With HSE06+D3, we obtain for alpha-N [Pa-3] (at 2 GPa) (remark: doubtful: the pseudopotential, basis or grid may have caused an error) an a-axis length of 5.140 Å, a ρ of 1.371 g/cc and a change in cell volume of -20.43 %. When N (α, cubic, Pa-3) at ambient pressure is measured, a = 5.644 Å (4.2 K). When N2 (solid, Pa-3) at ambient pressure is measured, the density is 1.026 g/cm³ (solid, low temperature).

With MACE-MPA-0 (machine-learned potential), we obtain for Ru2NiAl3 [P4/mmm] (+1.6% uniaxial strain along [001]) a V/N of 13.2 Å³ per atom.

Calculations on C₇H₅P [Pc] (+1% [010] uniaxial strain) with rVV10 yield a strain-induced change in total energy of 0.037 meV per atom and a uniaxial stress (+ tensile, − compressive) of 0.058 GPa.

With MACE-MPA-0 (machine-learned potential), we obtain for wurtzite indium mononitride a V/N of 16.2 Å³ per atom. Measurements on it find a volume of 15.39 Å³/atom (diffraction).